PET-OMAD-S (machine-learned potential) predicts that MgHgZnS3 (magnesium mercury zinc sulfide) in #8 (remark: without LO-TO splitting) has a top zone-centre optical mode of 349 1/cm. PBEsol predicts that LaNiPdAs2 (lanthanum nickel palladium arsenide) in #119 (+1% biaxial strain in the (110) plane) has a wavenumber of the lowest-lying optical phonon at the Brillouin zone centre (negative if imaginary) of -32.33 1/cm. SCAN gives NaRbKAs (sodium rubidium potassium arsenide) in #216 a cell volume per atom of 33.3 Å³ per atom. PBEsol predicts that Pb2O3 (dilead trioxide) in #14 (remark: doubtful) has an average high-frequency dielectric constant of 7.601 and an orientationally averaged refractive index in the long-wavelength limit of 2.757. HSE06 gives In3Ga2N4As in #160 (remark: without LO-TO splitting) a top zone-centre optical mode of 671 1/cm. MACE-MPA-0 (machine-learned potential) gives Ba2CuNiGe6 (barium copper nickel germanide) in #38 (at 2 GPa) (remark: without LO-TO splitting) a top zone-centre optical mode of 208 1/cm. PBEsol predicts that KCl (muriate of potash) (on the lattice of TlCl) has an electron effective mass of 0.44 mₑ. As measured, unstrained KCl (Fm-3m) has an electron mass of 0.922 m_e (polaron mass, low temperature, cyclotron resonance). PET-MAD-S 1.6 (machine-learned potential) gives intermetallic Cd2Zn3Al in #166 a C44 of 7.30 GPa, a ν (Hill average) of 0.416, a longitudinal sound velocity v_l (polycrystalline) of 3.494 km s⁻¹, a S-wave velocity of the polycrystalline material of 1.325 km s⁻¹ and a θ_D from the mean sound velocity of 173.6 K. LDA predicts that Tl3In2Cl2Br3 in Cm (-1.2% biaxial strain in the (001) plane) has a cell volume per atom of 31.7 Å³ per atom. LDA predicts that SrO2 (strontium dioxide) in #63 (+1.5% uniaxial strain along [001]) has a calculated bandgap of 2.33 eV. r2SCAN predicts that Ga4PAs2Sb in #115 (remark: without LO-TO splitting) has a top zone-centre optical mode of 343 1/cm. GW (G0W0 from HSE06) predicts that vacancy-ordered double perovskite rubidium hexachlorostannate(IV) in #225 (+1% uniaxial strain along [001]) has a calculated lowest direct band-gap energy E_dir of 5.642 eV. Experimentally, unstrained Rb2SnCl6 (Fm-3m) has an optical gap of 4.42 eV (powder, diffuse reflectance). PET-OMAD-S+D3(BJ) (machine-learned potential) predicts that CdI2-type hafnium(IV) selenide has a cell volume per atom of 22.5 Å³ per atom. r2SCAN gives intermetallic Ba4AuGa in #123 a cell volume per atom of 43.5 Å³ per atom. rev-vdW-DF2 gives fluorite-type platinum dialuminide in #225 (+1.2% uniaxial strain along [111]) a wavenumber of the lowest-lying optical phonon at the Brillouin zone centre (negative if imaginary) of 225.6 1/cm. PBEsol gives Al2NP in #26 (-4.5% uniaxial strain along [010], other dimensions held) an energy difference ΔE with respect to the unstrained lattice of 20.01 meV atom⁻¹ and a stress along the uniaxial loading direction (positive for tension) of -9.698 GPa. LDA gives CSi11 in #115 a calculated bandgap of 0.00 eV. HSE06 predicts that LaPtAs (lanthanum platinum arsenide) in #109 has a calculated bandgap of 0.00 eV. HSE06 predicts that LuBr2Cl in #1 (on the lattice of InBr2Cl) has a calculated bandgap of 5.15 eV. r2SCAN predicts that ScVO4 (scandium orthovanadate) in #63 has an electron effective mass of 1.17 mₑ. r2SCAN gives ordered CdS0.75Te0.25 in #31 a cell volume per atom of 27.6 Å³ per atom. PBEsol gives Ga6SbAs5 in #8 a longitudinal sound velocity v_l (polycrystalline) of 4.585 km s⁻¹, a S-wave velocity of the polycrystalline material of 2.672 km s⁻¹ and a θ_D from the mean sound velocity of 306.4 K. r2SCAN+rVV10 gives CaPb2F6 (calcium lead fluoride) in #71 an electron effective mass of 0.73 mₑ. LDA predicts that WRe2S5Te in #8 has an enthalpy of formation of -0.57 eV/atom. optB88-vdW predicts that Pd4Se3S5 in P3m1 has an average DOS within approximately ±0.4 eV of the Fermi level of 0.373 states/eV per atom. optB88-vdW predicts that intermetallic Ta3CuAl2 in #6 has an average DOS within approximately ±0.2 eV of the Fermi level of 0.574 states/eV per atom. PBEsol+DMFT predicts that intermetallic Ni2MnCu in #15 (remark: not the ground state) has a calculated bandgap of 0.00 eV. PBEsol gives La2Sc2Sn2N (lanthanum scandium tin nitride) in #139 (remark: doubtful) an e-ph resistivity at 300 K (I ∥ ab) of 102.9 micro-ohm cm, a c-axis ρ_e-ph at 300 K of 87.35 micro-ohm cm, an electron-phonon coupling constant λ of 0.325 and a mean free path l_e of conduction electrons at 300 K of 2.963 nm. LDA gives CdGeN2 (cadmium germanium nitride) in #122 (+1.6% biaxial strain in the (001) plane, other dimensions held) a calculated bandgap of 0.74 eV. PBEsol predicts that ZnO (zinc(II) oxide) has a directionally averaged lattice thermal conductivity κ_L at 300 K of 48.48 W m⁻¹ K⁻¹, a lattice thermal conductivity perpendicular to the c axis at 300 K of 46.08 W m⁻¹ K⁻¹, a c-axis κ_lat at 300 K of 53.30 W m⁻¹ K⁻¹ and a mean phonon thermal conductivity κ_ph at 300 K, excluding phonon-isotope scattering of 53.97 W m⁻¹ K⁻¹. In experiments on it, the thermal conductivity is 60 W/(m K) (wurtzite, 300 K), the thermal conductivity is 42 W/(m K) (in the basal plane, 295 K, time-domain thermoreflectance) and the thermal conductivity is 54 W/(m K) (single crystal, along c, 300 K). PBEsol predicts that Na2H6GeO6 in #148 has an electron effective mass of 0.39 mₑ. r2SCAN predicts that intermetallic Zr8Pd in #139 has an average DOS within approximately ±0.2 eV of the Fermi level of 1.384 states/eV per atom.